Computed values

Crystal	Space group	System	Theory	Result	measured
CaAs2O6	P-31m	-	r2SCAN+rVV10	net spin moment 0.00 Bohr magnetons per atom	-
Pb2Mo2O(P2O7)2	P-1	-	r2SCAN+U	largest local moment 1.52 Bohr magnetons; J_s 0.00 T; lowest energy among non-FM spin configurations, referenced to FM -90 meV per magnetic atom	-
SrMg2N2	P-3m1	spin-paired calculation	r²SCAN	calculated electronic band gap 2.42 eV	-
Ni3ScF15	P6_3	-	r²SCAN	calculated minimum direct band gap 1.17 eV	-
Ga4Ge3	I4/mmm	-	r²SCAN	net spin moment 0.00 Bohr magnetons per atom	-
Li22Cu4O13	I4/m	-	HSE	calculated minimum direct band gap 4.34 eV	-
Be3ScN3	P6_3/mmc	-	LAK	formation energy -1.28 eV/atom	-
CaFeSi	P-6m2	-	r²SCAN	net spin moment 0.00 Bohr magnetons per atom	-
FeInO3	R3m	-	HSE	mean atomic volume 11.7 Å³/atom	FeInO3 (P63/mmc): volume = 11.67 Å³/atom (296 K, diffraction)
La2SiO5	C2/c	-	r²SCAN	formation energy -3.58 eV/atom	-
Ra2SiO4	C2/m	-	r²SCAN	mean atomic volume 17.5 Å³/atom	-
perovskite NaSbO3	Pnma	-	r²SCAN	B_0 150 GPa	-
ZrTi3Mn8	P3m1	double counting: fixed, bands: pbesol, kelvin: 600	PBEsol+DMFT at 600 K with a fixed double counting, paramagnetic	paramagnetic DMFT band gap 0.0 eV; m*/m_DFT from DMFT 1.49; electronic specific heat coefficient γ per formula unit from dynamical mean-field theory 56.4 mJ/(mol K²); largest long-lived local moment along one axis in paramagnetic DMFT 0.65 Bohr magnetons; highest DMFT-calculated instantaneous local moment along the quantization axis 2.13 Bohr magnetons	-
Co5SiP2	P1	-	r2SCAN+rVV10	density 7.26 g/cm3; energy relative to competing phases 52 meV per atom; electronic density of states at the Fermi level N(E_F) 0.37 per eV per atom	-
SbAs	Pnma	-	r²SCAN	shear modulus μ 15 GPa; elastic modulus (E) 38 GPa	-
Ti2VSiP5	Pmmn	-	r2SCAN+rVV10	net spin moment 0.00 Bohr magnetons per atom	-
Sr2CdPb	Fm-3m	-	r²SCAN	mean atomic volume 33.6 Å³/atom	-
ordered Ba0.4Sr0.6O	Immm	-	r²SCAN	formation energy -2.87 eV/atom	-
Ta7B2	Pmmn	-	r²SCAN	density 15.83 g/cm3; energy relative to competing phases 26 meV per atom; atomisation energy per atom 7.95 eV/atom; electronic density of states at the Fermi level N(E_F) 0.74 per eV per atom	-
Nb6C	P-1	-	r²SCAN	energy relative to competing phases 58 meV per atom; atomisation energy per atom 6.80 eV/atom; electronic density of states at the Fermi level N(E_F) 0.78 per eV per atom	-
Cu2ZnO4	I4_1/amd	-	r2SCAN+U	mean atomic volume 10.9 Å³/atom	-
TaOsB	Pmma	-	r²SCAN	density 17.25 g/cm3; energy relative to competing phases 9 meV per atom; atomisation energy per atom 8.02 eV/atom; electronic density of states at the Fermi level N(E_F) 0.45 per eV per atom	-
Sr2LaO3	P4/nmm	-	r²SCAN	formation energy -3.00 eV/atom	-
HfFeSi2	Immm	-	r²SCAN	mean atomic volume 14.0 Å³/atom	-
ordered Ba0.5Ca0.5PbSn	P-3m1	-	r²SCAN	mean atomic volume 34.1 Å³/atom	-
CrMn2Pd	Pmma	-	r²SCAN	mean atomic volume 14.5 Å³/atom	-
KYP2O7	P21/c	-	r2SCAN+rVV10	mean atomic volume 15.2 Å³/atom	-
Cu3AlAs2	Cm	-	r2SCAN+rVV10	formation energy -0.17 eV/atom	-
RbAgSnBi2	Pnma	-	r2SCAN+rVV10	density 7.34 g/cm3; energy relative to competing phases 66 meV per atom; atomisation energy per atom 2.67 eV/atom; electronic density of states at the Fermi level N(E_F) 0.15 per eV per atom	-
Mn3Sb8	C2/c	-	r²SCAN	net spin moment 1.00 Bohr magnetons per atom	-
TiCo2As	Fm-3m	(211) slab	r²SCAN	E_vac − E_F 4.12 eV	-
AgBi2SbO6	P2_1	-	r2SCAN+rVV10	net spin moment 0.00 Bohr magnetons per atom	-